First-principles data

r²SCAN with spin-orbit coupling gives tungsten diselenide (WSe2) (space group R3m) a bandgap computed using r2SCAN with SOC of 1.18 eV. In experiments on WSe2 (2H), the band gap is 1.2 eV (indirect, bulk).
PBE predicts that the Ba-Au-Be compound BaAu2Be2 (space group I4/mmm) has a net spin moment of 0.00 μB/atom.
r2SCAN predicts that MnO2 (space group Fd-3m) has a largest local moment of 2.50 Bohr magnetons, a μ_0M_s of 0.00 T and an energy change from FM to the most stable non-FM ordering of -7.7 meV per magnetic atom. In experiments on MnO2 (P42/mnm), the ordered moment is 2.34 μB (for Mn).
PBE predicts that Ni2O(PO4) (space group I41/amd) has a cell volume per atom of 10.6 Å³/atom.
r²SCAN+U gives ferric vanadate (FeVO4) (space group I41md) a net spin moment of 0.00 μB/atom.
HSE06 gives MnFeO3 (space group Cc) a calculated band gap of 2.67 eV.
r²SCAN+rVV10 predicts that Rb2SnAs2 (space group Ibam) has an enthalpy of formation of -0.55 eV atom⁻¹.
r2SCAN predicts that the Yb-Sn compound YbSn (space group P4/mmm) has a net spin moment of 0.00 μB/atom.
HSE06 gives europium carbodiimide (EuCN2) (space group Pnnm) an Eg^HSE06 of 2.52 eV.
r2SCAN gives La2CTe (space group R-3m) a net spin moment of 0.00 μB/atom.
rev-vdW-DF2 predicts that S3O4Cl4 (space group P1) has a decomposition energy ΔEd (compound minus competing phases) of 97 meV/atom.
PBE predicts that Y2B3C5 (space group Pmc21) has a cell volume per atom of 10.3 Å³/atom.
PBE predicts that VFe3 (space group Fm-3m) has a largest local moment of 2.46 Bohr magnetons, a μ_0M_s of 1.23 T, an absolute spin polarisation at the Fermi level of 6 % and an energy change from FM to the most stable non-FM ordering of 99 meV per magnetic atom.
r2SCAN predicts that ScTaBe2B2 (scandium tantalum beryllium boride) (space group P-6m2) has a density of 6.82 g/cm³, a decomposition energy ΔEd (compound minus competing phases) of 83 meV/atom, a cohesive energy of the solid of 5.88 eV atom⁻¹ and a Fermi-level density of states of 0.35 per eV per atom.
r²SCAN+U predicts that Cs2LiCr3F10 (cesium lithium chromium fluoride) (space group C2/m) has a cell volume per atom of 15.6 Å³/atom.
r2SCAN gives KCaO3(O2)2 (space group C2) a cell volume per atom of 15.2 Å³/atom.